Computed values

tetragonal BiLaS (P4/nmm) by r2SCAN+rVV10 → D_calc 7.59 g/cm3, ΔE vs. competing phases -26 meV per atom, cohesive energy E_c 5.02 eV atom⁻¹, density of states at the Fermi energy 0.11 per eV per atom
Ba2SnTe3 (P21/c) by HSE → calculated smallest valence-to-conduction band separation at the same k-point 2.00 eV, calculated fundamental gap including spin–orbit effects 1.90 eV, D_calc 5.13 g/cm3, ΔE vs. competing phases 34 meV per atom
Pd5Tl3 (Pbcm), (110) surface by r²SCAN → surface energy γ 0.88 J m⁻²
K3V5O14 (P31m) by r²SCAN → mean atomic volume 14.9 Å^3/atom; vs observed: volume = 14.72 Å³/atom (100 K, diffraction)
monoclinic Co4Ga3LiNi4O16 (C2) by r²SCAN → mean atomic volume 9.5 Å^3/atom
orthorhombic KSiSrTe3 (1 1 0) surface (Cmcm) by r²SCAN → surface energy γ 0.31 J m⁻²
rhombohedral B2N2Zr3 (R-3m) by r²SCAN → mean atomic volume 11.3 Å^3/atom
orthorhombic indium titanate (In2TiO5) (Cmcm) by r2SCAN+rVV10 → E_f -2.38 eV atom⁻¹
rhombohedral B9LiNa3Si3 (R-3m) by r²SCAN → percentage of total facet area from the dominant form in the equilibrium morphology 72 %, particle flatness (Wulff model) 5.19, elongation ratio of the Wulff shape 1, sphericity of the Wulff shape 0.61
cubic Dy3Ga3O12Sc2 (Ia-3d) by r²SCAN (remark: 4f levels left out) → calculated energy band gap 4.36 eV
tetragonal COSc2 (I41/amd) by r²SCAN → mean atomic volume 11.9 Å^3/atom
rhombohedral AsCTh2 (10-14) surface (R-3m) by r2SCAN+rVV10 → surface energy γ 1.08 J m⁻²
triclinic Ba2CrNi8O32Sr2V7 (P1) by r2SCAN+U → mean atomic volume 12.0 Å^3/atom
rhombohedral As2Au2Ca2Tb (R-3m) by r²SCAN → E_f -1.07 eV atom⁻¹
rhombohedral O6TeW (R-3), neutral vacancy on the oxygen sublattice (V(O)) by HSE → ΔM_tot per vacancy 0.00 μ_B
monoclinic BaGa4O7 (C2/c) by r²SCAN → mean atomic volume 15.0 Å^3/atom